First-principles data

According to r2SCAN, CaNiSbH (space group Pnma) has a volume of 16 Å³ per atom.

At the r2SCAN level, EuGeSi (space group I4_1md) shows a volume of 22 Å³ per atom.

Measurements on LiPO3 (P21/c) find a volume of 11.91 Å³/atom (diffraction). According to r2SCAN, LiPO3 (space group C2/c) has a volume of 10 Å³ per atom.

At the PBE level, Li5AlGe2 (space group Pmmn) shows a volume of 17 Å³ per atom.

At the r2SCAN level, SrFe2S3 (space group Pm) shows a volume of 22 Å³ per atom.

According to r²SCAN+U, NiOsO4 (space group I4_1md) has a volume of 10 Å³ per atom.

According to HSEsol, NaAcS2 (space group R-3m) has a volume of 27 Å³ per atom.

According to r2SCAN, NaLi8NSe3 (space group Pm-3m) has a volume of 15 Å³ per atom.

Experimentally, SnS (Pnma) has a volume of 24.31 Å³/atom (diffraction). According to PBE, alpha-SnS (space group Pnma) has a volume of 26 Å³ per atom.

At the r2SCAN level, CaLa3C6 (space group R3c) shows a volume of 17 Å³ per atom.

At the r2SCAN level, Ir2NiSi (space group Pnma) shows a volume of 13 Å³ per atom.

At the r2SCAN level, Ru(CN)2 (space group P4_2/mnm) shows a volume of 13 Å³ per atom.